Within DFT (PBEsol), a neutral tin vacancy in a sheet of BaSnF4 (barium tin tetrafluoride) (24-atom cell) (remark: doubtful) is found to have a valence band maximum below the vacuum level of 5.56 eV.

Within optB88-vdW, a nanosheet of ZrSSe (space group P3m1) (1 layer) (remark: doubtful) is found to have a valence band maximum below the vacuum level of 5.91 eV.

A (11-20)-oriented surface of AlGa2As2Sb (space group P3m1) (10.4 Å film) was studied in DFT (PBEsol), where its valence band maximum below the vacuum level equals 4.90 eV.

Within DFT (LDA), a (110)-oriented surface of SnSeS (space group Imma) (10.6 Å film) is found to have a valence band maximum below the vacuum level of 5.97 eV.

Within r²SCAN+rVV10, a sheet of GeSb2Se4 (space group R3m) (1 layer) (remark: doubtful) is found to have a valence band maximum below the vacuum level of 5.82 eV.

The (010) surface of HfSnO4 (space group P21/c) (4.8 Å film) was studied in DFT (PBE), where its valence band maximum below the vacuum level equals 7.72 eV.

The (010) surface of InGa2N3 (space group Imm2) (10.0 Å film) was studied in DFT (PBE), where its valence band maximum below the vacuum level equals 5.83 eV.

A (11-20)-oriented surface of VAlC2 (space group R3m) (6.5 Å film) was studied in DFT (LDA), where its valence band maximum below the vacuum level equals 4.69 eV.

Within PBE+D3(BJ), a nanosheet of Bi2Te2Se (space group R-3m) (2 layers) is found to have a valence band maximum below the vacuum level of 5.07 eV.

The (100) surface of Ga4AlP5 (space group Imm2) (7.8 Å film) was studied in DFT (PBE), where its valence band maximum below the vacuum level equals 5.46 eV.

A (001)-oriented surface of clinopyroxene magnesium metagermanate (space group C2/c) (10.2 Å film) was studied in DFT (PBE), where its valence band maximum below the vacuum level equals 6.15 eV.

Measurements on the (110) surface of GaP (F-43m) find an ionisation energy of 6.01 eV ((110) face). A (110)-oriented surface of cubic gallium monophosphide (11.5 Å film) was studied in PBEsol+D3, where its valence band maximum below the vacuum level equals 5.33 eV.

A (110)-oriented surface of zinc-blende SnGe (8.8 Å film, hydrogen-capped) was studied in DFT (PBE), where its valence band maximum below the vacuum level equals 4.55 eV.

A nanosheet of bulk Janus 3R-MoSSe (2 layers) was studied in DFT (LDA) (remark: doubtful), where its valence band maximum below the vacuum level equals 5.81 eV.

A sheet of CrSiTe3 (space group R-3) (2 layers) was studied in hybrid DFT (HSE06), where its valence band maximum below the vacuum level equals 5.34 eV.

Experiment gives BaTe (cubic, Fm-3m) an ionisation energy of 4.8 eV (298 K, photoelectric threshold). Within DFT (PBEsol), a (110)-oriented surface of NaCl-type barium monotelluride (19.7 Å film) is found to have a valence band maximum below the vacuum level of 3.97 eV.